DFT results

PET-MAD-S 1.6 (machine-learned potential) gives orthorhombic BaCa₂F₆ (space group Immm) an incompressibility of 75 GPa. As measured, Ge (Fd-3m) has a bulk modulus of 74 GPa (ultrasonic transit times to 6 GPa). MACE-MPA-0 (machine-learned potential) predicts that Ge has an incompressibility of 73 GPa. MACE-MPA-0+D3(BJ) (machine-learned potential) predicts that trigonal NaLi₅Sb₂ (space group P3m1) has an incompressibility of 32 GPa. PET-OMat-S (machine-learned potential) predicts that rhombohedral Al₅Ga₃B₂As₁₀ (space group R3m) has an incompressibility of 70 GPa. SevenNet-0 (machine-learned potential) gives tetragonal FePtGa₂ (space group P4/mmm) an incompressibility of 113 GPa. PET-OMAD-S (machine-learned potential) predicts that trigonal Ag₂CuIn (space group P3m1) has an incompressibility of 99 GPa. PET-MAD-S 1.6+D3(BJ) (machine-learned potential) gives Sc4InGa2AlN8 (space group Cm) an incompressibility of 213 GPa. PET-OMAD-S (machine-learned potential) predicts that trigonal Sn₃GeSb₄ (space group P3̄m1) has an incompressibility of 55 GPa. SevenNet-l3i5 (machine-learned potential) predicts that monoclinic TaMoGe₂Si₂ (space group C2/m) has an incompressibility of 197 GPa. PET-MAD-S 1.6 (machine-learned potential) gives trigonal VSiC₂ (space group P3m1) an incompressibility of 212 GPa. SevenNet-0 (machine-learned potential) gives orthorhombic PdNiGeSi (space group Pmm2) an incompressibility of 149 GPa. GFN1-xTB (tight binding) gives triclinic NbMoWS₆ (space group P1) an incompressibility of 52 GPa. PBE gives cubic Li₄ZnCdCl₈ (space group F4̄3m) an incompressibility of 30 GPa. PET-MAD-S 1.6 (machine-learned potential) predicts that HfTiN2 (space group C2/m) has an incompressibility of 230 GPa. EAM (force field) gives orthorhombic FePd₂Pt (space group Fmmm) an incompressibility of 228 GPa. PBEsol gives trigonal Mg₄Sn₃SiN₈ (space group P3m1) an incompressibility of 130 GPa.